| formula | symmetry | system | method | remark | result | experimental value |
|---|---|---|---|---|---|---|
| LaAlB2O6 | R-3 | - | HSE06 | doubtful | hole eff. mass (directional harmonic avg.) 2.274 m₀ | - |
| CdCoO$_{2}$ | P4/mmm | - | PBEsol | - | C12 169.6 GPa; C13 129.6 GPa; C33 205.9 GPa; C44 37.53 GPa; largest local magnetic moment (spin contribution) 2.590 μ_B; Poisson's ratio ν$_{H}$ in the Hill approximation 0.394 | - |
| FeB-type manganese monoboride | Pnma | +1.5% uniaxial strain along [010], other dimensions held | PBEsol | - | average nearest-neighbour interatomic distance 1.980 Å; min. B–1NN distance 1.815 Å; longest B bond length in the first coordination shell 1.815 Å | - |
| ilmenite-type ZnSnO3 | R-3 | +1% uniaxial strain along [0001] | PBEsol | - | hole eff. mass (directional harmonic avg.) 2.432 m₀; energy difference ΔE with respect to the unstrained lattice 0.508 meV/atom; uniaxial stress (tension positive) 1.669 GPa | - |
| Sr$_{3}$Hg$_{2}$Sn$_{2}$ | Immm | - | OFR2 | doubtful: it includes the strain energy of another functional's geometry | formation energy per atom -0.60 eV/atom | - |
| V$_{3}$Ga (vanadium-gallium) | P6$_{3}$/mmc | - | r2SCAN | - | formation energy per atom -0.14 eV/atom | - |
| Tl$_{2}$PdF$_{3}$Br | Amm2 | - | PBEsol | - | theoretical smallest direct gap 1.134 eV | - |
| GeAs$_{4}$STe$_{6}$ | P-3m1 | - | HSE06 | - | theoretical smallest direct gap 0.588 eV | - |
| double perovskite Ba$_{2}$YSbO$_{6}$ | Fm-3m | +4.5% shear strain between [110] and [001] | r2SCAN | - | m$_{e}$* 0.43 m₀ | - |
| Zr$_{5}$In$_{3}$ | Cmmm | - | r²SCAN+SOC | - | electronic density of states near the Fermi level (within about 0.2 eV) 0.847 states/eV per atom | - |
| CdFe$_{2}$O$_{4}$ (cadmium ferrite) | Imma | - | HSE06 | - | theoretical smallest direct gap 2.592 eV; Hill shear modulus 66.11 GPa; Young's modulus E in the Hill approximation 176.4 GPa; largest local magnetic moment (spin contribution) 4.123 μ_B; Poisson's ratio ν$_{H}$ in the Hill approximation 0.334; longitudinal sound velocity v$_{l}$ (polycrystalline) 6.726 km/s | CdFe2O4 (alloy, Fd-3m): smallest direct gap = 2.1 eV (film, 130 nm, optical absorption) |
| FeIrZn$_{4}$ | C2/m | - | PBEsol+DMFT | - | max. long-lived d moment (PM state) 2.193 μ_B; max. d-shell μ$_{inst}$ 2.457 μ_B | - |
| In$_{5}$AlP$_{4}$Sb$_{2}$ | P3m1 | on the lattice of In5AlAs4Sb2 | r2SCAN | - | Hill shear modulus 27.86 GPa; Young's modulus E in the Hill approximation 68.73 GPa; C11 81.73 GPa; C12 24.88 GPa; C13 19.12 GPa; C33 97.59 GPa | - |
| Li9Mg2ZnO3 | P-3m1 | - | PBEsol | - | min. optical phonon freq. at Γ (imag. as negative) 69.15 1/cm | - |
| AgC2N3 | Pnma | at 4 GPa | r2SCAN | - | lattice parameter along the a axis 16.01 Å; lattice parameter b 3.234 Å; lattice constant c 5.791 Å; ρ 3.853 g/cm3; average nearest-neighbour interatomic distance 1.342 Å; min. C–1NN distance 1.170 Å | AgC2N3 (Pnma): a = 16.133, b = 3.612, c = 5.983 Å (diffraction, on the paper's own axes) |
| Y$_{2}$InGa$_{2}$N$_{5}$ | I4mm | - | HSE06 | - | R at 589 nm 26.23 %; 589 nm refractive index 3.095; imaginary refractive index (589 nm) 0.117; 193 nm refractive index 2.271; imaginary refractive index (193 nm) 1.792 | - |